| compound | space group | system | measured | method | result |
|---|---|---|---|---|---|
| MoS2 | - | sheet, +1% uniaxial strain along a shortest lattice vector, other dimensions held | - | Stillinger-Weber (force field) | lowest zone-centre optic mode frequency (negative when imaginary) 268.6 cm^-1 |
| tetragonal TiVZn₆ | P4/mmm, no. 123 | - | - | PET-MAD-S 1.6 (machine-learned potential) | elastic tensor component C44 80.49 GPa |
| Pb2Si3C4Ge | P3m1 | -0.75% biaxial strain in the (0001) plane | - | r2SCAN+rVV10 | N(E) within ~0.2 eV of EF 0.143 states/eV per atom |
| rhombohedral Li₂NbTaO₆ | R3, no. 146 | - | - | HSE06@PBE | calculated E_gap 6.00 eV |
| tetragonal PtCoPd | I4mm, no. 107 | - | - | LAK | magnetic moment 0.88 μ_B/atom |
| AgAu3O2 | R-3m | - | - | DFT (PBE) | calculated E_gap 0.83 eV |
| CaS3 | Pmm2 | - | - | DFT-LDA | average Fermi velocity 13.33 10⁵ m/s |
| hexagonal tungsten(VI) oxide | P6/mmm, no. 191 | +0.8% uniaxial strain along [0001] | unstrained WO3 (P21/c): density 7.16 g/cm³ (crystalline, approximate); unstrained WO3 (P6/mmm): a = 7.298, c = 3.899 Å (powder, diffraction) | DFT (PBEsol) | cell parameter a 7.404 Å; c 3.839 Å; ρ_calc 6.338 g/cm³; nearest-neighbor distance averaged over all atoms 1.909 Å; d_min(W–first shell) 1.906 Å; largest W–ligand distance in the first coordination shell 1.919 Å |
| Hf6VSiC4 | P-6m2 | - | - | r2SCAN meta-GGA | ρ_calc 11.26 g/cm³; nearest-neighbor distance averaged over all atoms 2.366 Å; cell parameter a 3.264 Å; c 19.15 Å; mean radius of the first coordination shell around the hafnium site 2.290 Å |
| monoclinic ScYSi₂O₇ | C2, no. 5 | - | - | r2SCAN meta-GGA | lowest zone-centre optic mode frequency (negative when imaginary) 124.7 cm^-1 |
| RuRhCo2 | P3m1 | +0.75% biaxial strain in the (0001) plane | - | DFT (PBEsol) | N(E) within ~0.2 eV of EF 1.059 states/eV per atom; average Fermi velocity 3.620 10⁵ m/s; spin polarization around the Fermi energy -8.42 %; highest spin moment of any atom 1.677 Bohr magnetons; strain energy per atom 2.195 meV atom⁻¹; average in-plane stress (tensile positive) 3.909 GPa |
| rhombohedral GeSe | R3m | - | GeSe (Pnma): smallest direct gap 1.15 eV (single crystal, room-temperature absorption) | HSEsol | calculated minimum vertical band gap 0.628 eV |